First-principles data

r2SCAN run on CrNi15Sb4 [No. 123] finished: electrons per atom (filled shells, Cr 3d) = 5.1, band centre from the Fermi level (filled shells, Cr 3d) = -2.27 eV, electrons per atom (filled shells, Ni 3d) = 8.9, band centre from the Fermi level (filled shells, Ni 3d) = -2.05 eV, electrons per atom (filled shells, Sb 5s) = 1.6, band centre from the Fermi level (filled shells, Sb 5s) = -11.11 eV
r2SCAN run on Ta6Mo5Pd [No. 71] finished: interband ε2 (3 eV) = 18, interband ε2 (5 eV) = 15
r2SCAN+rVV10 run on K2HgTiS4 [No. 82] finished: volume = 27.1 Å³/atom
r2SCAN run on Y2In3 [Fdd2] finished: unscreened plasma energy of free electrons = 2.90 eV, least unscreened plasma energy over polarisations = 2.29 eV, lowest plasmon = 12.36 eV, plasmonic quality −ε1/ε2 at 633 nm = 0.11, sunlight absorbed by an opaque piece = 43 %, daylight through a 10 nm film = 28 %
r2SCAN run on BiPt3O8 [P63mc] finished: shear modulus = 40.4 GPa, Young's modulus = 107 GPa, Poisson ratio = 0.32, density = 9.43 g/cm³, hydrostatic bulk modulus = 79.7 GPa, universal anisotropy index = 1.4
r2SCAN run on AmSF [No. 129] finished: net magnetic moment = 2.00 μB/atom
r2SCAN run on K2U3O8(IO3)4 [No. 2] finished: volume = 16.8 Å³/atom; vs lab value: volume = 16.28 Å³/atom (293 K, diffraction)
r2SCAN run on Ta3Mo [No. 129] finished: reflectance (450 nm) = 51 %, reflectance (550 nm) = 52 %, reflectance (633 nm) = 51 %, reflectance (650 nm) = 51 %